formula & space group & system & experiment & method & result \\
\hline
CoC$_{2}$N$_{2}$S$_{2}$ & C2/m & at 2 GPa & CoC2N2S2 (C2/m) at ambient pressure: ordered moment = 3.018 μB (for Co, 1.5 K, powder neutron diffraction) & rVV10 & max. atomic spin moment m$_{s}$ 0.773 μB \\
MgGeN$_{2}$ & R3m & +1% uniaxial strain along [0001], other dimensions held & - & r2SCAN meta-GGA & softest optical mode frequency at q = 0 (negative if unstable) 163.0 cm⁻¹ \\
LaCdZnAl2 & I-4m2 & - & - & SOGGA & ΔH$_{f}$ -0.34 eV per atom \\
BiCdBaF & P4/nmm & on the lattice of BaMgBiF & - & PBEsol0 & calculated minimum direct band gap 1.510 eV \\
ScCsS$_{2}$ & P6$_{3}$/mmc & -4.5% uniaxial strain along [1-100] & - & DFT-LDA & softest optical mode frequency at q = 0 (negative if unstable) 53.55 cm⁻¹ \\
C2Si3 & Cm & - & - & HSE12s & calculated E$_{gap}$ 0.00 eV \\
Cu$_{2}$MgSiS$_{4}$ & Pmn2$_{1}$ & -2.4% biaxial strain in the (010) plane & - & GGA-PBEsol & softest optical mode frequency at q = 0 (negative if unstable) 53.33 cm⁻¹; average ε$_{∞}$ 6.960; polarization-averaged long-wavelength refractive index 2.638 \\
NbAg$_{3}$S$_{3}$Se & R3m & - & - & DFT-LDA & hole conductivity effective mass (directional harmonic mean) 0.633 m_0 \\